First-principles data

We ran PBE on AlGa2N3 [Imm2] and found that its calculated minimum vertical band gap is 2.485 eV. Experiment gives AlGa2N3 (alloy, P63mc) a band gap of 4.09 eV (film, photoluminescence peak).

When GeIn3SbSe7 [P3m1] is calculated with HSEsol, the calculated minimum vertical band gap is 0.961 eV.

When SbBr3 [C2/m] (-1.6% uniaxial strain along [100]) is calculated with HSE06@PBE, the calculated minimum vertical band gap is 2.850 eV.

When 2H-WS2 [P63/mmc] is calculated with HSE06@PBE, the calculated minimum vertical band gap is 2.276 eV. When WS2 (P63/mmc) is measured, the smallest direct gap is 1.97 eV (spectroscopic ellipsometry).